Task: estimate the HSE06 hybrid DFT result for Ti$_2$PoO$_6$ (C2/c).
Answer: volume 12.0 Å³/atom

Q: What does r2SCAN meta-GGA give for Pt$_2$IrTeSe$_5$ (Pm)?
A: The volume is 23.2 Å³/atom.

Q: What does r2SCAN meta-GGA give for NbWReS$_6$ (P2$_1$/m)?
A: The volume is 19.3 Å³/atom.

Task: estimate the r2SCAN meta-GGA result for Co$_3$Ga$_4$ (Im$\bar{3}$m).
Answer: volume 12.9 Å³/atom

Task: estimate the r2SCAN+U result for NiMnO2F2 (P2/c).
Answer: volume 10.1 Å³/atom

Q: What does r2SCAN meta-GGA give for CuP3 (Im-3)?
A: The volume is 16.5 Å³/atom.

Q: What does HSE06 hybrid DFT give for BeB$_2$C$_4$ (Cm)?
A: The volume is 8.1 Å³/atom.

Task: estimate the r2SCAN meta-GGA result for BaZn$_2$As$_2$ (P$\bar{3}$m1).
Answer: volume 24.1 Å³/atom
In the lab, BaZn2As2 (Pnma) shows a volume of 23.19 Å³/atom (diffraction).

Task: estimate the DFT (PBEsol) result for HfTeS (C2/m).
Answer: volume 25.9 Å³/atom

Task: estimate the rev-vdW-DF2 result for Li2PdAg2 (R-3m).
Answer: volume 15.4 Å³/atom

Task: estimate the r2SCAN meta-GGA result for NiBe$_5$ (F$\bar{4}$3m).
Answer: volume 8.1 Å³/atom

Task: estimate the r2SCAN+rVV10 result for WMo$_3$Te$_8$ (R3m).
Answer: volume 25.9 Å³/atom

Q: What does r2SCAN+rVV10 give for AgSbTe (C2/m)?
A: The volume is 27.9 Å³/atom.

Q: What does r2SCAN meta-GGA give for Mn$_2$NiBe (P4/nmm)?
A: The volume is 11.6 Å³/atom.

Q: What does HSE06+D3 give for GeSe$_2$ (germanium(IV) selenide) (I4$_1$/acd)?
A: The volume is 32.7 Å³/atom.

Q: What does r2SCAN meta-GGA give for SrSbO3 (R-3)?
A: The volume is 14.3 Å³/atom.